Simulation summary

As4 Ga3 In2 Sb1 [R3m, rhombohedral] | r²SCAN | volume per atom 26 Å3/atom
Rh1 W1 [P4/mmm, tetragonal] | r²SCAN | volume per atom 15 Å3/atom
HgZn5Te6 [Pm] | LDA | volume per atom 29 Å3/atom
O12 Te1 W3 [Cm, monoclinic], at 5 GPa | r²SCAN | volume per atom 13 Å3/atom
Ni1 Si1 [Pmmn, orthorhombic], +1.2% biaxial strain in the (001) plane | PET-OMAD-S (machine-learned potential) | volume per atom 11 Å3/atom; vs measured: unstrained Ni1 Si1 (Pnma): volume = 12.10 Å³/atom (diffraction)
HfTa2TiSi4 [R3m] | r²SCAN | volume per atom 17 Å3/atom
Mo1 S2 [R-3m, rhombohedral] | LDA | volume per atom 16 Å3/atom; vs measured: Mo1 S2 (R3m): volume = 17.73 Å³/atom (diffraction)
Al1 Ga1 In2 Se6 [Cm, monoclinic] | MACE-MPA-0 (machine-learned potential) | volume per atom 30 Å3/atom
Mn2Rh3Ni3 [P-4m2] | LDA | volume per atom 12 Å3/atom
H2 In1 K1 O2 [C2, monoclinic] | PBEsol | volume per atom 14 Å3/atom
O2 Sn1 [C2221, orthorhombic] | r²SCAN | volume per atom 23 Å3/atom; vs measured: O2 Sn1 (P42/mnm): volume = 11.92 Å³/atom (diffraction)
Ba2 O6 Ru1 Ta1 [P4/mmm, tetragonal] | PBE | volume per atom 14 Å3/atom